Formula; Space group; System; Method; Remark; Result; measured
H4Pb2CuO4Br2; P4mm, tetragonal; using the H4Pb2CuO4Cl2 cell parameters; r2SCAN; -; "R at 589 nm 14.00 %; index of refraction n for 589 nm light 2.196; extinction coefficient at 589 nm 0.007; index of refraction n for 193 nm light 2.277; extinction coefficient at 193 nm 1.337"; -
Mn2Pb2STe3; C2/m, monoclinic; -; r2SCAN; not the ground state; average distance from the Mn site to its 6 nearest neighbors 2.936 angstrom; -
Sn3AuBa; I4mm, tetragonal; biaxially strained by -2% in the (001) plane; r2SCAN; -; "unit-cell parameter a 4.958 angstrom; c 11.40 angstrom; ρ 8.183 g/cm3; mean nearest-neighbour distance 2.943 angstrom; shortest Ba–neighbor distance in the first coordination shell 3.688 angstrom; maximum first-shell bond length around barium 4.556 angstrom"; unstrained Sn3AuBa (I4mm): a = 4.997, c = 11.111 Å (293 K, diffraction)
Ga2CaAsPO7; R3, rhombohedral; -; HSE06; -; calculated minimum direct band gap 4.949 eV; -
MgCd2Sc6Al3; C2/m; on the lattice of MgCd2Sc6In3; HSE06; -; calculated band gap Eg 0.00 eV; -
NaHCl2; Pnnm, orthorhombic; +1.5% axial strain in the [010] direction; evGW0@r²SCAN; -; calculated minimum direct band gap 8.912 eV; -
SnRaF6; R-3, rhombohedral; -; revTPSS; -; average volume per atom 15.6 A^3/atom; -
RuGe2; I4/mcm; -; HSE06; -; "C33 325.7 GPa; C44 85.30 GPa; highest Γ-point phonon frequency of the simulation cell 293.4 1/cm; ν (Hill average) 0.293; longitudinal wave velocity of the polycrystalline aggregate 5.743 km/s; polycrystalline shear wave velocity 3.107 km/s"; -
Al4AgCo2Ir; C2, monoclinic; -; HISS; doubtful: it includes the strain energy of another functional's geometry; relative energy E_rel (reference: R-3m ordering) -23.17 meV per atom; -
C4H8N10O8; P-1, triclinic; biaxially strained by +1.5% in the (001) plane; r²SCAN+D3(BJ); doubtful; average electron effective mass 5.19 mₑ; -
Ge2Sn2S3Se; R-3m; -; r2SCAN; -; calculated band gap Eg 0.00 eV; -
C10H8BrP3O2; P21/m, monoclinic; -; r²SCAN+D3(BJ); doubtful; b lattice parameter 7.144 angstrom; -
Ga4ZnNi3Sr2; P-4m2, tetragonal; -; PBEsol; -; "C33 101.1 GPa; C44 33.51 GPa; ν (Hill average) 0.363; longitudinal wave velocity of the polycrystalline aggregate 4.213 km/s; polycrystalline shear wave velocity 1.951 km/s; Debye temperature ΘD from the average sound velocity 250.7 K"; -
Al5Ir2Ta; I4/mmm, tetragonal; -; HSE06; -; "C33 276.3 GPa; C44 105.7 GPa; ν (Hill average) 0.236; longitudinal wave velocity of the polycrystalline aggregate 5.744 km/s; polycrystalline shear wave velocity 3.376 km/s; Debye temperature ΘD from the average sound velocity 453.8 K"; -
W3TiHf2C2; P3m1, trigonal; biaxially strained by +1.5% in the (0001) plane; PBEsol; -; average volume per atom 14.9 A^3/atom; -
AuFe8; Immm, orthorhombic; treated as non-magnetic; LDA; doubtful: it includes the strain energy of another functional's geometry; energy relative to the ferromagnetically initialized state -40.37 meV per Fe atom; -
C4H5N3O2; P1; -1.5% uniaxial strain along [100]; HSE06+D3; -; average volume per atom 9.6 A^3/atom; unstrained C4H5N3O2 (P1): volume 9.69 Å³/atom (105 K, diffraction)
Ga8Si3GeO4; C2, monoclinic; biaxially strained by +1.5% in the (100) plane; r2SCAN; -; average volume per atom 17.0 A^3/atom; -
AgTlMnTe2; F222; at 2 GPa; TASK; -; net magnetization 0.00 μ_B/atom; -
Co3Mo; I4/mmm, tetragonal; -; SevenNet-0 (machine-learned potential); -; formation enthalpy -0.12 eV atom⁻¹; Co3Mo (P63/mmc): formation enthalpy -21.2 kJ/mol (298 K, solid-electrolyte emf data)
ZrAl2PbO6; Amm2, orthorhombic; -; PBEsol; -; ε(0) 22.2; -
PbGa4Zn3Sr2; P-4m2, tetragonal; -; rSCAN; -; calculated band gap Eg 0.00 eV; -
K4F3Br; Pmmm, orthorhombic; -; SevenNet-l3i5 (machine-learned potential); without LO-TO splitting; maximum zone-center phonon frequency (no LO-TO splitting) 225 1/cm; -
CuSrSe2; Cmcm, orthorhombic; using the SrCuS2 cell parameters; HSE06; -; DOS within ~0.2 eV of EF 0.097 states/eV per atom; -